DFT results

Q: What does TPSS give for NbWV4 [F-43m]?
A: The DOS within ~0.2 eV of EF is 0.487 states/eV per atom.

Q: What does r²SCAN give for monoclinic ordered MgSiP0.5As1.5 [C2]?
A: The a is 12.02 Å, the lattice parameter b is 5.886 Å, the c-axis lattice parameter is 5.849 Å, the density ρ is 3.294 g/cm3, the mean distance to the closest neighbouring atom is 2.370 Å and the conventional unit cell angle β is 118.5 deg.

Task: estimate the BEEF-vdW result for tetragonal NiIr5 [P4/mmm] (+2% biaxial strain parallel to (110), zero out-of-plane strain).
Answer: calculated band-gap energy 0.00 eV

Task: estimate the HSE result for CuAgAl2Te4 [I-4].
Answer: calculated band-gap energy 2.06 eV

Q: What does GGA-PBEsol give for trigonal Ga2VTi3N2 [P3m1]?
A: The ΔHf is -1.23 eV atom⁻¹.

Task: estimate the r²SCAN result for LuGa3SiGe3O14 [C2/m].
Answer: ΔHf -2.15 eV atom⁻¹

Task: estimate the GGA-PBEsol result for cubic AlSrNaH6 [F-43m] (+3% shear deformation between [001] and [110]).
Answer: calculated smallest valence-to-conduction band gap at the same k-point 2.355 eV

Task: estimate the r2SCAN+D3(BJ) result for tetragonal HfAgLi2NaS4 [P-42m].
Answer: static dielectric constant κ 5.8

Task: estimate the GGA-PBEsol result for tetragonal RuWTaTi [P4mm].
Answer: lowest ω_opt(Γ) (< 0 if imaginary) 124.9 cm^-1, phonon-limited basal-plane resistivity at 300 K 9.098 μΩ-cm, phonon resistivity ρph parallel to c at T = 300 K 12.54 μΩ-cm, λe-ph 0.350 and 300 K electron mean free path 11.24 nm

Task: estimate the HSEsol result for MnSnNi10 [C2/m].
Answer: cell volume per atom 11.5 Å³/atom

Task: estimate the vdW-DF-C09 result for monoclinic NbLaBa2O6 [C2/m] (uniaxially strained by +1% along [010]).
Answer: cell volume per atom 16.1 Å³/atom
Experiment gives unstrained NbLaBa2O6 (C2/m) a volume of 16.10 Å³/atom (diffraction).

Q: What does r²SCAN give for orthorhombic TaHf3C4 [Pmmm]?
A: The resistivity ρ at 300 K is 15.3 μΩ-cm.